Within HSE06@PBE, WMoS4 [P-6m2] is found to have a computed minimum direct energy gap of 2.121 eV. Measurements on Mo0.5W0.5S2 (alloy, P63/mmc) find a smallest direct gap of 1.86 eV (300 K, A exciton transition energy, exciton binding not added).

Cr2MnS4 [C2/m] (-1.2% uniaxial strain along [010]) was studied in PBEsol, where its computed VBM–CBM gap equals 0.00 eV.

C2HfN3Nb4 [R3m] (at 4 GPa) was studied in PBEsol, where its average volume per atom equals 10.8 Å3/atom.

Within LDA, MoTe4W [P-6m2] is found to have an average electron effective mass of 0.46 m_0.

Within PBE+D3(BJ), HfSSe [P2_1/m] (-1.6% uniaxial strain along [001]) is found to have a softest optical mode frequency at q = 0 (negative if unstable) of 60.61 cm^-1.

Cu2SeTe [P-6m2] was studied in optB88-vdW, where its formation energy per atom equals -0.01 eV atom⁻¹.

Cs2SnGeBr6 [P4/m] (+2.4% biaxial strain in the (100) plane, other dimensions held) was studied in LDA, where its average electron effective mass equals 0.12 m_0.

Within SevenNet-0 (machine-learned potential), Co2InNi [I4/mmm] is found to have a K0 of 149 GPa.

Within PBEsol, Ga3InO6 [R3] (-0.75% uniaxial strain along [0001]) is found to have an E_strain of 0.551 meV per atom and a tension-positive uniaxial stress of -1.776 GPa.

Within PBE, GeNa2Se6W [R3] is found to have a computed VBM–CBM gap of 0.00 eV.

Within r2SCAN, Co9NbTi2 [Cmmm] (+1.2% uniaxial strain along [100]) is found to have a computed VBM–CBM gap of 0.00 eV.

O9Pb3SnTi2 [P4/mmm] was studied in MACE-MPA-0+D3(BJ) (machine-learned potential), where its average volume per atom equals 12.8 Å3/atom.

HfI8Ti [P2] was studied in PBE+D3(BJ), where its formation energy per atom equals -1.16 eV atom⁻¹.

As2In4NP [Pm] was studied in PBE, where its a-axis lattice constant equals 6.750 angstrom, its lattice constant b equals 4.116 angstrom, its cell length c equals 7.173 angstrom, its mass per unit volume equals 5.451 g/cm^3, its mean NN distance equals 2.416 angstrom and its conventional unit cell angle β equals 90.39 degrees.

AlBGa2N4 [Cm] was studied in PBE, where its average volume per atom equals 9.9 Å3/atom.

Within PBE, face-centered cubic Au is found to have a density of states within about 0.2 eV of the Fermi energy of 0.281 states/eV per atom and a ⟨vF⟩ of 13.46 10⁵ m/s.

Within r2SCAN, Cu3Ni3Sn2 [Pm] (+2% uniaxial strain along [100]) is found to have an average volume per atom of 13.2 Å3/atom.

NbS8W3 [Pmm2] (+1.2% uniaxial strain along [001]) was studied in r2SCAN+rVV10, where its density of states within about 0.4 eV of the Fermi energy equals 0.215 states/eV per atom.

Within PBEsol, FLi [Fm-3m] (-1% uniaxial strain along [001]) is found to have a computed minimum direct energy gap of 9.158 eV. When unstrained FLi (Fm-3m) is measured, the band gap is 13.7 eV (single crystal, direct).

Within r2SCAN+D3(BJ)-ATM, Cs2I6Sn [Fm-3m] (-1% biaxial strain in the (110) plane) is found to have an E_strain of 0.725 meV per atom and a mean in-plane stress σ∥ (positive = tensile) of -0.264 GPa.

Within PBE, Ca2O9SrTi3 [Amm2] is found to have an average electron effective mass of 0.66 m_0.

Within PET-MAD-S 1.6 (machine-learned potential), LaNi2P2 [I4/mmm] (remark: doubtful: it relaxed to a cell whose proportions differ from the given one's by over 8%) is found to have a softest optical mode frequency at q = 0 (negative if unstable) of 112.8 cm^-1.

Si2TaZr [R-3m] (-2% biaxial strain in the (0001) plane) was studied in WC, where its total density of states (TDOS) at EF equals 0.626 states/eV per atom.

Within HSE06@PBE, paraelectric LiNbO3 is found to have a computed minimum direct energy gap of 4.675 eV. When LiNbO3 (R3c) is measured, the smallest direct gap is 4.12 eV (optical absorption).